{"formula": "Ru2Cu3Al5", "sg": "C2/m", "xc": "DFT-r2SCAN", "remark": "doubtful: it includes the strain energy of another functional's geometry", "E_form [eV per atom]": -0.50}
{"formula": "YSeH", "sg": "P-6m2", "case": "V(Y)^{0} center, simulation box of 24 atoms", "xc": "DFT-PBE", "remark": "doubtful: the moment doesn't fit the electron count, so bands are partly filled on this k-mesh", "calculated widest gap in the density of states around E_F [eV]": 1.627, "calculated HOMO-LUMO energy gap ΔE_HL [eV]": 0.000}
{"formula": "AgCuS2(010)", "sg": "P2_1/c", "case": "7.0 Å slab", "xc": "PBEsol+D3(BJ)", "CBM depth below vacuum [eV]": 5.35}
{"formula": "ZrTiO4", "sg": "I-4m2", "experimental value": "ZrTiO4 (alloy, Pbcn): band gap = 3.65 eV (diffuse reflectance at room temperature)", "xc": "HSEsol", "calculated band gap [eV]": 3.63}
{"formula": "V2MoO8", "sg": "Cm", "case": "2D sheet, 2 monolayers", "xc": "B3LYP", "calculated minimum direct band gap [eV]": 2.688}
{"formula": "Co2Ta3Nb3S12", "sg": "P321", "xc": "PET-OMat-S (machine-learned potential)", "cell volume per atom [Å3/atom]": 17.0}
{"formula": "Zn2TeS", "sg": "P-4m2", "xc": "PET-OMat-S (machine-learned potential)", "cell volume per atom [Å3/atom]": 24.7}
{"formula": "YPtCd", "case": "(110)-cut slab, thickness ≈ 8 Å, Hg substituted for the outermost Cd", "xc": "DFT (LDA)", "work function Φ [eV]": 4.11}
{"formula": "W2Se3S", "case": "As(S) center in a sheet, 16.7% As-doped", "xc": "DFT (LDA)", "remark": "doubtful", "work function Φ [eV]": 5.13}
{"formula": "hexagonal MoSi2(0001)", "case": "8.8 Å slab", "xc": "PET-OMAD-S (machine-learned potential)", "surface energy per unit area [J/m^2]": 1.93}
{"formula": "TiSiC2", "sg": "P3m1", "xc": "DFT-PBE", "frequency of the lowest Γ-point optical mode (negative values denote imaginary frequencies) [1/cm]": 89.85}
{"formula": "HfZrAs3Se", "sg": "Cmm2", "case": "Si(As) center (5-fold site), at a (110) biaxial strain of +3% (ordered structure's axes), site fraction 1/12", "xc": "DFT (LDA)", "electronic density of states near the Fermi level (within about 0.4 eV) [states/eV per atom]": 0.257}
{"formula": "rock-salt KCl", "sg": "Fm-3m", "experimental value": "static permittivity = 4.64 (302.5 K, at 1 MHz)", "xc": "DFT-PBE", "static dielectric constant": 5.4}
{"formula": "TiZr", "case": "(100) film, about 8 Å thick ({11-20} on the underlying hexagonal axes)", "xc": "rSCAN", "electronic density of states near the Fermi level (within about 0.2 eV) [states/eV per atom]": 1.037}
{"formula": "CdZnO2", "sg": "P3m1", "case": "In(Cd) center, substitution level 1/9", "xc": "optB88-vdW", "substitution energy E_sub [eV]": -0.91}
{"formula": "NiGaS2Br2", "sg": "Pmm2", "case": "S(i)^{0} center, simulation box of 24 atoms", "xc": "DFT-r2SCAN", "electronic density of states near the Fermi level (within about 0.4 eV) [states/eV per atom]": 0.203, "spin polarization around the Fermi energy [%]": 25.22, "total spin magnetic moment of the cell [μ_B]": 1.601, "maximum site-projected spin moment [μ_B]": 0.393}
{"formula": "Cu", "sg": "Fm-3m", "xc": "DFT-r2SCAN", "electronic density of states near the Fermi level (within about 0.4 eV) [states/eV per atom]": 0.273}
{"formula": "TiTaAl4", "sg": "Amm2", "case": "neutral Al vacancy (site 4 of 4), 36-atom cell", "xc": "DFT-PBE", "electronic density of states near the Fermi level (within about 0.4 eV) [states/eV per atom]": 0.463}
{"formula": "MoSeTe", "sg": "Pm", "case": "sheet, 1 layer", "xc": "optB88-vdW", "remark": "doubtful", "ionization potential [eV]": 5.12}
{"formula": "Cs6TeSF2", "sg": "Fm-3m", "xc": "SevenNet-0+D3(BJ) (machine-learned potential)", "cell volume per atom [Å3/atom]": 36.7}
{"formula": "Mg2SnO4(100)", "sg": "Pbam", "case": "13.0 Å slab", "xc": "rigid-ion Morse (force field)", "surface energy per unit area [J/m^2]": 1.74}
{"formula": "In3Ga2P2As3", "sg": "R3m", "case": "(11-20) surface, 4.1 Å film", "xc": "DFT-HSE06", "CBM depth below vacuum [eV]": 3.39}
{"formula": "LuAlO3", "sg": "R32", "experimental value": "LuAlO3 (Pnma): density = 8.4 g/cm³ (298 K, Ce-activated)", "xc": "DFT-PBE", "a [Å]": 5.265, "c-axis lattice parameter [Å]": 13.91, "crystallographic density D_x [g/cm3]": 7.457, "⟨d_NN⟩ [Å]": 2.007, "Al–neighbour distance averaged over the 6 closest atoms [Å]": 1.989}
{"formula": "ZrTi3Si4", "sg": "Pmmm", "xc": "WC", "electronic density of states near the Fermi level (within about 0.4 eV) [states/eV per atom]": 0.583}
{"formula": "HfZrTiN3", "sg": "C2", "case": "C(N) center (site 2 of 3), substitution level 1/15", "xc": "DFT-r2SCAN", "electronic density of states near the Fermi level (within about 0.4 eV) [states/eV per atom]": 0.373}
{"formula": "Sc2Sb2SeS3Te2", "case": "2D sheet", "xc": "DFT-PBE", "E_mix (reference: ScSbSe2Te and ScSbS2Te sheets of the same type) [meV atom⁻¹]": -16.28}
{"formula": "Li2ScBiS4(010)", "sg": "C2/m", "case": "5.7 Å slab", "xc": "DFT-PBE", "⟨d_NN⟩ [Å]": 2.472, "distance between the top and bottom atomic planes of the slab [Å]": 4.080, "closest atom–atom distance [Å]": 2.350}
{"formula": "TaTiSi2(010)", "sg": "Pmc2_1", "case": "14.9 Å slab", "xc": "DFT-PBE", "calculated band gap [eV]": 0.00}
{"formula": "wurtzite AlP", "experimental value": "AlP (phase not stated): band gap = 2.45 eV (approximate)", "xc": "DFT-PBEsol", "calculated widest gap in the density of states around E_F [eV]": 1.832, "calculated HOMO-LUMO energy gap ΔE_HL [eV]": 1.832}
{"formula": "MgGe2Br6", "sg": "P-3m1", "xc": "DFT (LDA)", "calculated widest gap in the density of states around E_F [eV]": 2.201, "calculated HOMO-LUMO energy gap ΔE_HL [eV]": 2.201}
{"formula": "Ca6N2SbAs", "sg": "Fm-3m", "xc": "DFT (LDA)", "remark": "doubtful: it includes the strain energy of another functional's geometry", "energy relative to the composition-weighted average of Ca3NSb and Ca3NAs in their Pm-3m forms [meV atom⁻¹]": 4.787}
{"formula": "In2SeS", "sg": "R3m", "xc": "DFT (LDA)", "conduction-band effective mass [m0]": 0.08}